DFT results

r2SCAN+rVV10 predicts that CdBeSi2P4 (space group I-42m) has a bulk elastic modulus of 93 GPa.

HSE06 (on a learned potential's structures, which DFT didn't relax again where its forces were small, with any size correction from that potential's own relaxations, and in HSE06's lattice) gives GaCdBO4 (space group Pnma) (ion: Cu, by: interstitial, directions: 1) (remark: here with no correction for the supercell's size) a HSE06 diffusion barrier for interstitial copper along the most favourable path of 0.371 eV.

the study of adsorption in HSE06 (starting from r2SCAN's structures) gives the (10-11) Ir3SmB2 surface (space group P6/mmm) a ΔE_H* (HSE06) of -0.84 eV, a ΔE_S* (HSE06) of -2.327 eV and a HSE06 adsorption energy difference ΔE_H* − ΔE_S* of 1.48 eV.

r2SCAN meta-GGA predicts that Cu2Nd4O7 (space group C2/m) has a formation enthalpy of -2.88 eV atom⁻¹.

r2SCAN meta-GGA predicts that MgCd2O3 (space group Cmc21) has a self-trapped hole level depth of 0.50 eV and an E_ST (hole) of 0.098 eV.

vdW-DF3-opt2 gives As2TeSe6 (space group C2/m) a formation enthalpy of -0.01 eV atom⁻¹.

r2SCAN meta-GGA predicts that Nb36PdSr5O96 (space group Pm) has a mean atomic volume of 13.0 Å³ per atom.

r2SCAN+rVV10 gives AgIn5Te8 (space group C2) a computed bandgap of 0.51 eV. In the lab, AgIn5Te8 (alloy, I-42m) shows a band gap of 0.99 eV (UV-vis absorption).

r2SCAN meta-GGA predicts that CdTi53C27N27 (space group P1) has a total magnetic moment per atom of 0.00 Bohr magnetons per atom.

r2SCAN meta-GGA predicts that AgIr4Sc5 (space group P4/mmm) has a total magnetic moment per atom of 0.00 Bohr magnetons per atom.

r2SCAN+rVV10 predicts that magnesium thioaluminate (MgAl2S4) (space group R-3m) has a bulk elastic modulus of 43 GPa.

r2SCAN meta-GGA predicts that the (11-20) surface of beta-Ge3N4 (space group P63/m) has an E_vac − E_VBM of 5.44 eV.

r2SCAN meta-GGA gives Ga3Rh (space group P42/mnm) a lowest formation energy of an A_B + B_A antisite defect pair of 0.97 eV.

r2SCAN meta-GGA gives the (0001) Al2Ga4O9 surface (space group P-3c1) an E_vac − E_VBM of 6.82 eV.

r2SCAN meta-GGA predicts that the (102) CuNb4Si surface (space group P4/mcc) has a surface energy per unit area of 2.55 J m⁻².

HSE06 hybrid DFT predicts that Rb2SnI6 (space group Fm-3m) has a computed bandgap of 0.85 eV.